Simulation summary

Experimentally, Mg0.5Zn0.5O (alloy) has a band gap of 4.5 eV (film, metastable solid solution). According to HSE06, tetragonal MgZnO2 [I41/amd] has a computed band gap of 3.76 eV.
At the r2SCAN+rVV10 level, hexagonal CaNi2Si [P63/mmc] shows a computed band gap of 0.00 eV.
According to r2SCAN, trigonal Ba6PtAu [P-31c] has a computed band gap of 0.00 eV.
Measurements on CdGa2Se4 (I-4) find a band gap of 2.43 eV. At the GW (G0W0@r2SCAN) level, defect chalcopyrite CdGa2Se4 (start: r²SCAN) shows a computed band gap of 2.80 eV.